NaYSiO4 (sodium yttrium orthosilicate) in Pnma, no. 62 by PBEsol ΔSCF, scaled to measurement → estimated energy of the first Ce³⁺ 4f–5d absorption band 3.50 eV
Ca3Sr3Li8Si4N12 in P2, no. 3 by PBEsol ΔSCF, scaled to measurement → estimated energy of the first Ce³⁺ 4f–5d absorption band 2.44 eV
NaSr4YB4O12 in P2/m, no. 10 by r2SCAN+U ΔSCF, scaled to measurement → estimated energy of the first Ce³⁺ 4f–5d absorption band 2.78 eV
Ca3Ba3Li8Si4N12 in P2, no. 3 by PBEsol ΔSCF, scaled to measurement → estimated energy of the first Ce³⁺ 4f–5d absorption band 2.22 eV
Sr3SiO5 (tristrontium silicate) in P4/ncc, no. 130, site: Sr1 by r2SCAN+U ΔSCF, scaled to measurement → estimated energy of the first Ce³⁺ 4f–5d absorption band 2.94 eV
YNaCs2Br6 in R-3m, no. 166 by r2SCAN+U ΔSCF, scaled to measurement → estimated energy of the first Ce³⁺ 4f–5d absorption band 3.32 eV
AlGa3Sr4Li4N8 in P-1, no. 2 by r2SCAN+U ΔSCF, scaled to measurement → estimated energy of the first Ce³⁺ 4f–5d absorption band 1.83 eV
Cs2NaGdHF5 in Amm2 by r2SCAN+U ΔSCF, scaled to measurement → estimated energy of the first Ce³⁺ 4f–5d absorption band 2.60 eV
HfBa4O6 in R-3c, no. 167 by r2SCAN+U ΔSCF, scaled to measurement → estimated energy of the first Ce³⁺ 4f–5d absorption band 2.28 eV
Lu3Ba4NaH6O6 in R-3c, no. 167 by r2SCAN+U ΔSCF, scaled to measurement → estimated energy of the first Ce³⁺ 4f–5d absorption band 1.91 eV
GdLiSi2N4 in I-4, no. 82 by r2SCAN+U ΔSCF, scaled to measurement → estimated energy of the first Ce³⁺ 4f–5d absorption band 2.81 eV
GdKOF2 in Pnma, no. 62 by r2SCAN+U ΔSCF, scaled to measurement → estimated energy of the first Ce³⁺ 4f–5d absorption band 2.85 eV
LaSCl in P4/nmm by PBEsol ΔSCF, scaled to measurement → estimated energy of the first Ce³⁺ 4f–5d absorption band 3.33 eV
MgCa3Li6P2N8 in P1, no. 1 by r2SCAN+U ΔSCF, scaled to measurement → estimated energy of the first Ce³⁺ 4f–5d absorption band 1.73 eV
SrSc2O4 (strontium scandate) in Pnma, no. 62 by r2SCAN+U ΔSCF, scaled to measurement → estimated energy of the first Ce³⁺ 4f–5d absorption band 2.73 eV
YOF (yttrium oxyfluoride) in P21/c, no. 14 by r2SCAN+U ΔSCF, scaled to measurement → estimated energy of the first Ce³⁺ 4f–5d absorption band 3.53 eV
MgCa5Li8Si4N12 in P2/m, no. 10 by r2SCAN+U ΔSCF, scaled to measurement → estimated energy of the first Ce³⁺ 4f–5d absorption band 1.66 eV
SrBaCs2I6 in P21/c, no. 14 by PBEsol ΔSCF, scaled to measurement → estimated energy of the first Ce³⁺ 4f–5d absorption band 3.48 eV
ThGd2SrRb4O8 in C2/m, no. 12 by r2SCAN+U ΔSCF, scaled to measurement → estimated energy of the first Ce³⁺ 4f–5d absorption band 2.37 eV
Gd3K3O5NH in Cmc21, no. 36 by r2SCAN+U ΔSCF, scaled to measurement → estimated energy of the first Ce³⁺ 4f–5d absorption band 2.25 eV
Ca3Cs4I10 in I4/mmm, no. 139 by r2SCAN+U ΔSCF, scaled to measurement → estimated energy of the first Ce³⁺ 4f–5d absorption band 3.07 eV
GdO(OH) (gadolinium oxyhydroxide) in P21/m, no. 11 by PBEsol ΔSCF, scaled to measurement → estimated energy of the first Ce³⁺ 4f–5d absorption band 3.24 eV
orthorhombic gadolinium scandate by PBEsol ΔSCF, scaled to measurement → estimated energy of the first Ce³⁺ 4f–5d absorption band 3.54 eV
Nb2Sr4Rb3Cs3O12 in C2/m, no. 12 by PBEsol ΔSCF, scaled to measurement → estimated energy of the first Ce³⁺ 4f–5d absorption band 2.31 eV
Ba2TiO4 in P21/c by r2SCAN+U ΔSCF, scaled to measurement → estimated energy of the first Ce³⁺ 4f–5d absorption band 3.44 eV
BaSr2AlO4F in I4/mcm by r2SCAN+U ΔSCF, scaled to measurement → estimated energy of the first Ce³⁺ 4f–5d absorption band 3.39 eV
GaLu3Ca2Si2O12 in I41/acd, no. 142 by PBEsol ΔSCF, scaled to measurement → estimated energy of the first Ce³⁺ 4f–5d absorption band 2.85 eV
Sr5Ba4B6N12 in P-43m, no. 215 by r2SCAN+U ΔSCF, scaled to measurement → estimated energy of the first Ce³⁺ 4f–5d absorption band 2.51 eV
calcium ferrite-type CaAl2O4 by r2SCAN+U ΔSCF, scaled to measurement → estimated energy of the first Ce³⁺ 4f–5d absorption band 2.65 eV
Li2SrO2 in P-3m1 by r2SCAN+U ΔSCF, scaled to measurement → estimated energy of the first Ce³⁺ 4f–5d absorption band 2.73 eV
Sr3Ta2O8 in C2/c by PBEsol ΔSCF, scaled to measurement → estimated energy of the first Ce³⁺ 4f–5d absorption band 3.18 eV
perovskite lanthanum lutetium oxide by r2SCAN+U ΔSCF, scaled to measurement → estimated energy of the first Ce³⁺ 4f–5d absorption band 3.84 eV